DFT results

When cubic barium zirconate is calculated with GGA-PBEsol, the theoretical minimum direct band gap is 3.328 eV. In experiments on it, the smallest direct gap is 4.86 eV (cubic perovskite, UV-visible transmittance). When trigonal ordered Mg$_{0.25}$Zn$_{0.75}$O (P3m1) (-3% axial strain along [0001] at fixed cross-section) is calculated with GW (G0W0 from PBE), the theoretical minimum direct band gap is 2.688 eV. As measured, Mg0.25Zn0.75O (alloy, P63mc) has a band gap of 3.83 eV (film, optical absorption). We ran GW (G0W0 from PBE) on rutile tin dioxide and found that its theoretical minimum direct band gap is 2.325 eV. When it is measured, the band gap is 3.6 eV (tetragonal). We ran HSE06@PBE on orthorhombic Ba$_2$SI$_2$ (Ibam) (+3% axial strain along [010] at fixed cross-section) and found that its theoretical minimum direct band gap is 3.708 eV. We ran PBE0 on trigonal Li$_2$SnN$_2$ (P$\bar{3}$m1) (shear strain of +1.12% between the [0001] and [1$\bar{1}$00] directions) and found that its theoretical minimum direct band gap is 4.155 eV. When rhombohedral barium titanate (R3m) ((0001) biaxial strain, ε = +1%) is calculated with GW (G0W0 from LDA), the theoretical minimum direct band gap is 4.894 eV. In experiments on unstrained BaTiO3 (P4mm), the smallest direct gap is 3.05 eV (298 K, optical absorption). When orthorhombic titanium dioxide (TiO$_2$) (Pnma) is calculated with r2SCANh, the theoretical minimum direct band gap is 4.492 eV. Experiment gives TiO2 (anatase, I41/amd) a smallest direct gap of 3.98 eV (experiment quoted from earlier work). We ran DFT-LDA on rocksalt cesium hydride and found that its theoretical minimum direct band gap is 1.752 eV. Measurements on it find a band gap of 4.4 eV (at zero pressure). We ran HSEsol on B4 zinc oxide (+2.4% axial strain along [0001] at fixed cross-section) and found that its theoretical minimum direct band gap is 2.214 eV. Experiment gives unstrained ZnO (wurtzite, P63mc) a band gap of 3.2 eV. We ran HSE06@PBE on tetragonal MgSnS$_2$ (P4mm) and found that its theoretical minimum direct band gap is 1.806 eV. We ran PBE0 on zincblende zinc telluride and found that its theoretical minimum direct band gap is 2.918 eV. As measured, it has a band gap of 2.26 eV (cubic, 300 K). When SiS2-type beryllium chloride ((100) biaxial strain, ε = -2%) is calculated with HSE, the theoretical minimum direct band gap is 8.040 eV.